First-principles data

formula; symmetry; method; magnetic moment per atom [μ_B/atom]; measured
MnCsP; P4/nmm, #129; DFT (PBE); 0.00; -
HfFe3Ba4O12; R3m, #160; DFT (r2SCAN); 0.00; -
inverse perovskite SrLiH3; Pm-3m, #221; DFT (r2SCAN); 0.00; -
AgSiBO4; R-3m, #166; r2SCAN+rVV10; 0.00; -
δ-AlLiO2; -; DFT (PBE); 0.00; -
Tl3Zn2F7; I4/mmm; DFT (r2SCAN); 0.00; -
Mn2BaAs2; I4/mmm, #139; r2SCAN+rVV10; 0.00; -
YLa2Ge6; Pmm2, #25; DFT (r2SCAN); 0.00; -
YMgSi; I4/mmm; DFT (r2SCAN); 0.00; -
Ni3Sb2S2; R-3c, #167; DFT (r2SCAN); 0.00; -
Al4Cu3YO12; Im-3, #204; DFT (r2SCAN); 0.00; -
RbRa2SbBr2; P-3m1; r2SCAN+rVV10; 0.00; -
MnFeB2; Pmc21; DFT (PBE); 0.80; MnFeB2 (alloy, Pnma): saturation moment per atom 0.6816 μB (magnetometry)
ZnBe2N2; P-3m1; DFT (r2SCAN); 0.00; -
Mo3UC4; Pm-3n, #223; DFT (PBE); 0.00; -
Cr3Cs2S4; Cm, #8; r2SCAN+rVV10; 0.00; -